Simulation summary

GeBiSbTe₄ (R3m), sheet, thickness of 2 layers by optB88-vdW (remark: doubtful) => ionization potential 4.80 eV
cubic lithium sulphide, (110) surface plane, t_film = 8.1 Å by RPBE => ionization potential 5.14 eV
Bi₃Sb₃Se₃TeS₅, sheet by HSE06 (remark: doubtful) => ionization potential 5.89 eV
GeSiO4 (P2/c), (001) surface, 9.3 Å film by PBE => ionization potential 7.44 eV
LiF (lithium fluoride), (001) film, about 10 Å thick, with sodium in place of the outermost lithium by HSE06@PBE => ionization potential 8.19 eV
AlGaP₂ (P3m1), (112̄0) surface plane, t_film = 3.9 Å by r²SCAN => ionization potential 6.13 eV
γ-gallium(II) selenide, sheet, thickness of 3 layers by PBE => ionization potential 5.35 eV; vs experiment: GaSe (P-6m2): ionisation energy = 5.4 eV (ultraviolet photoemission in ultrahigh vacuum)
SnGeSe₂ (R3m), (112̄0) surface plane, t_film = 8.2 Å by optB88-vdW => ionization potential 5.05 eV
PbGe₃Se₄, sheet by vdW-DF-cx (remark: doubtful) => ionization potential 4.93 eV
zinc blende aluminum arsenide, (110) surface plane, t_film = 16.2 Å by PBEsol+D3 => ionization potential 5.26 eV; vs experiment: AlAs (F-43m): ionisation energy = 6 eV
CuPt-ordered AlInP₂, (112̄0) surface plane, t_film = 4.0 Å by LDA => ionization potential 5.90 eV
BAs (boron arsenide) (P3m1), sheet, thickness of 3 layers by LDA => ionization potential 5.07 eV